Calculations on Nb2MoReSe8 (P3m1, no. 156) (-1% isotropic strain within the (0001) plane) with HSE06 yield a computed electronic band gap of 0.00 eV.

With HSE06, we obtain for SrMoFeP2 (I-4m2, no. 119) (up-up-down spin configuration) a computed electronic band gap of 0.00 eV.

Calculations on Ti2CoVSi2 (R3m, no. 160) with r2SCAN yield a computed electronic band gap of 0.00 eV.

As measured, unstrained Ti3Ir (Pm-3n) has a band gap of 0 eV (a metal, no gap). Calculations on A15 Ti3Ir (Pm-3n) (+2% uniaxial strain along [001]) with HSE06 yield a computed electronic band gap of 0.00 eV.

Calculations on AlTeF (P-1) with mTASK yield a computed electronic band gap of 3.36 eV.

Calculations on Y5Ti3N8 (R-3m, no. 166) (-1.6% [1-100] uniaxial strain) with PBEsol+DMFT yield a computed electronic band gap of 0.00 eV.

With GW (G0W0 from HSE06), we obtain for Cd4Zn4Se7Te (Pmm2, no. 25) (strained +4.5% in shear between [001] and [100]) a computed electronic band gap of 1.73 eV.

With HSE06, we obtain for In2Se (P63/mmc) a computed electronic band gap of 0.00 eV.

With PBEsol, we obtain for Pt4In (Imma, no. 74) a computed electronic band gap of 0.00 eV.

With PBEsol+DMFT, we obtain for LaCoAl6 (P4/mmm) (on the lattice of LaCoGa6) a computed electronic band gap of 0.00 eV.

With HSE06, we obtain for Sr2HfNiO6 (P4/mmm, no. 123) (-2.25% isotropic strain within the (110) plane) a computed electronic band gap of 0.00 eV.

Calculations on AuAg (P4/nmm, no. 129) with HSE06 yield a computed electronic band gap of 0.00 eV.